Computed values

With r2SCAN+D4, we obtain for trigonal Sc6TaTe7I7 in P-3 (remark: the magnetic order is undecided) a net spin moment of 0.0 μB per atom.
With r2SCAN+rVV10, we obtain for monoclinic Mg9Zn2O10(OH)F in P2_1/m a ΔEf of -2.7 eV/atom.
With r2SCAN+U, we obtain for Na2Ca6Mn8H3Si15BO45 in P1 a bulk modulus B0 of 93 GPa.
With r2SCANh, we obtain for a neutral missing selenium atom in triclinic Na3LiMo6Se8 in P-1 (Se-rich regime) a formation energy E_f of 3.6 eV.
With r2SCANh, we obtain for monoclinic In4Se5S in C2/m a volume per atom of 26 Å³/atom.
Calculations on triclinic SrMn3GaAl7Te16 in P1 with HSE06 yield a theoretical density of 4.56 g/cm³ and a ΔE vs. competing phases of 56 meV/atom.
Calculations on delafossite silver aluminium oxide in R-3m with HSE06 yield a volume per atom of 11 Å³/atom. In experiments on AgAlO2 (P63/mmc), the volume is 11.09 Å³/atom (diffraction).
Calculations on orthorhombic BaHo2Te4 in Pnma with r2SCAN+rVV10 yield a ΔEf of -1.8 eV/atom.
With r2SCAN, we obtain for rhombohedral KNaIn2S4 in R-3m a theoretical density of 3.89 g/cm³ and a cohesive energy per atom of 3.43 eV/atom.
With r2SCAN, we obtain for rhombohedral Y2Pd6B in R-3m a ΔEf of -0.8 eV/atom.
With a fit to the RPA's screening (on r2SCAN's bands), we obtain for hexagonal MgHfS2 in P6_3/mmc a range-separation parameter μ of 1.34 Å⁻¹.
Calculations on Si2As2H7 in P21/c with DD-RSH-CAM with spin-orbit coupling yield a calculated excess of the smallest direct bandgap over the fundamental bandgap at the DD-RSH-CAM level of 0.05 eV.
Calculations on triclinic Li6Nb5WOF35 in P1 with optB86b-vdW yield a net spin moment of 0.0 μB per atom.
Calculations on Ge9O17 in P21 with r2SCAN yield a volume per atom of 10 Å³/atom.
With r2SCAN, we obtain for trigonal Ni20As17Te8 in P-3m1 a theoretical density of 7.44 g/cm³, a ΔE vs. competing phases of 51 meV/atom, a cohesive energy per atom of 3.78 eV/atom and a DOS(EF) of 0.52 per eV per atom.
With r2SCAN, we obtain for rhombohedral AgTi8P4S8 in R-3m a modulus of rigidity of 30 GPa and a Young's modulus of 76 GPa.
Calculations on Co4(HPO2Cl)(H2PO2)3Cl4·4H2O in P1 with r2SCAN+U+rVV10 yield a max. atomic moment of 2.62 μB, a volume magnetization μ0M of 0.00 T and a min(E_non-FM) − EFM of -3 meV per magnetic atom.
With r2SCAN, we obtain for tetragonal Ni2W4O11Te2 in I4/mmm a ΔEf of -1.8 eV/atom.
Calculations on the (0001) surface of LiScCo2Sn2 in P-3m1 with r2SCAN yield a ΔE_ads of undissociated H2 at the r²SCAN level of -0.10 eV.
Calculations on orthorhombic HfNbO4 in P2_12_12 with r2SCAN yield a volume per atom of 12 Å³/atom.
Calculations on orthorhombic Ba3Sb2O in Pbam with r2SCAN+rVV10 yield a volume per atom of 33 Å³/atom. Experiment gives it a volume of 33.35 Å³/atom (293 K, diffraction).
With HSE06, we obtain for Rb8Na3InAl4F24 in Pm-3m a calculated band-gap energy of 5.1 eV.
With r2SCAN, we obtain for monoclinic zirconium titanate (ZrTiO4) in P2/c a volume per atom of 11 Å³/atom.
With r2SCAN+rVV10, we obtain for tetragonal BaTh2Sb2S in P4/nmm a ΔEf of -1.5 eV/atom.
Calculations on tetragonal Mg2Zr3N5 in I4/mmm with PBEsol yield a net spin moment of 0.0 μB per atom.
With r2SCAN, we obtain for a (10-17)-oriented surface of rhombohedral KLuTe2 in R-3m a surface energy per unit area of 0.4 J/m2.
Calculations on a (0001)-oriented surface of hexagonal calcium metaantimonate (CaSb2O6) in P6_3/mcm with r2SCAN yield an E_vac − E_VBM of 5.6 eV.
With band alignment in G0W0 (on r2SCAN's bands), we obtain for the (010) surface of Cd3TeS2 in Fdd2 an ionization energy (G0W0) of 6.79 eV and a G0W0 electron affinity of the most stable surface of 4.87 eV.
With r2SCAN, we obtain for GeTeSe in I212121 an electronic contribution to the dielectric constant from r2SCAN of 8.56.
Calculations on monoclinic Zn37Mn2PtTe40 in Pm with r2SCAN+rVV10 yield a max. atomic moment of 4.33 μB, a volume magnetization μ0M of 0.00 T and a min(E_non-FM) − EFM of -2 meV per magnetic atom.
With HSE06, we obtain for HfTa2O7 in C2/c a calculated band-gap energy of 4.9 eV.
Calculations on BaSrGeO4 in Pnma with r2SCAN yield a volume per atom of 17 Å³/atom.